Simulation summary

At the GGA-PBEsol level, tetragonal In$_{4}$SrBa$_{3}$N$_{4}$ (I4mm, no. 107) shows a density of states within about 0.4 eV of the Fermi energy of 0.231 states/eV per atom, an arithmetic mean of the Voigt and Reuss shear moduli of 27.50 GPa, a VRH Young's modulus of 70.78 GPa, a highest phonon frequency at q = 0 for the cell used in the calculation of 565.6 cm^-1, a formation energy referenced to the P4/nmm phases of SrInN and BaInN of 12.44 meV atom⁻¹ and an isotropic Poisson ratio (VRH) of 0.287.
According to GGA-PBEsol, orthorhombic ZnAgSc$_{2}$ (Cmcm, no. 63) has an electrical resistivity at 300 K of 38.4 uOhm cm.
At the rVV10 level, TiZrSe3Te (P3m1) shows an elastic constant C$_{33}$ of 43.72 GPa, an elastic constant C$_{44}$ of 12.77 GPa and an isotropic Poisson ratio (VRH) of 0.253.
At the HSE06 hybrid DFT level, Ca4N2ClI (P-6m2) (-2% uniaxial strain along [11-20]) shows a lattice constant c of 13.97 Å, a mass per unit volume of 3.521 g/cm3, an average nearest-neighbor distance of 2.610 Å, a minimum distance from Ca to its nearest neighbors of 2.438 Å, a largest Ca–ligand distance in the first coordination shell of 2.486 Å and a mean transverse strain ε$_{trans}$ of 0.431 %.
According to PBEsol+DMFT, trigonal Bi$_{2}$TiZr$_{3}$Sb$_{2}$ (P3m1, no. 156) has a calculated energy band gap of 0.00 eV.
At the HISS level, triclinic GaAgCl$_{3}$Br (P1, no. 1) (uniaxial [100] strain of +1%) shows an average volume per atom of 33.3 Å3/atom.
At the PET-MAD-S 1.6 (machine-learned potential) level, ordered MgS₀.₂Se₀.₂Te₀.₆ (R3m, no. 160) shows an enthalpy of formation of -1.23 eV per atom.
According to rev-vdW-DF2, 2H-WSe$_{2}$ (uniaxial [11$\bar{2}$0] strain of -1.5%) has a frequency of the lowest Γ-point optical mode (negative values denote imaginary frequencies) of 22.84 cm^-1, a lattice thermal conductivity at 300 K, averaged over x, y and z of 35.83 W/m·K, a κ$_{ph}$(300 K) perpendicular to the c axis of 52.56 W/m·K, a phonon thermal conductivity along the c-axis at 300 K of 2.365 W/m·K and an average lattice thermal conductivity of the isotopically pure crystal at 300 K of 38.58 W/m·K. In the lab, unstrained WSe2 (P63/mmc) shows a thermal conductivity of 40 W/(m K) (in the basal plane, 295 K, time-domain thermoreflectance) and a thermal conductivity of 2.45 W/(m K) (along c, 295 K, time-domain thermoreflectance).
At the TM level, tetragonal Sn$_{2}$Rh$_{2}$Sr (I4/mmm, no. 139) shows an enthalpy of formation of -0.64 eV per atom.
At the MACE-MPA-0 (machine-learned potential) level, trigonal GaTaZrC (P$\bar{3}$m1, no. 164) shows a bulk modulus K of 148 GPa.
According to HSE06 hybrid DFT, orthorhombic Bi$_{2}$CdSr$_{2}$ (Cmc2$_{1}$, no. 36) has an average volume per atom of 35.8 Å3/atom.
At the HSE06 hybrid DFT level, Mg2PtO4 (Imma) shows a calculated energy band gap of 2.90 eV.
According to GGA-PBEsol, tetragonal Al$_{4}$InN$_{5}$ (I$\bar{4}$m2, no. 119) has a calculated lowest direct bandgap of 2.189 eV. Measurements on Al0.8In0.2N (alloy, P63mc) find a band gap of 4.44 eV (film, in the basal plane, 300 K, spectroscopic ellipsometry).
At the PET-MAD-S 1.6 (machine-learned potential) level, trigonal Zr$_{3}$C$_{2}$ (P$\bar{3}$m1, no. 164) ((11$\bar{2}$0) biaxial strain, ε = +0.75%) shows a frequency of the lowest Γ-point optical mode (negative values denote imaginary frequencies) of 116.5 cm^-1.
According to GGA-PBEsol, TaMoRuPt (Pmmm) has an electrical resistivity at 300 K of 11.1 uOhm cm.
According to MACE-MPA-0+D3(BJ) (machine-learned potential), SbSBr (C2/m) (at 2 GPa) (remark: without LO-TO splitting) has a highest phonon wavenumber at q = 0 (without LO–TO splitting) of 320 cm^-1.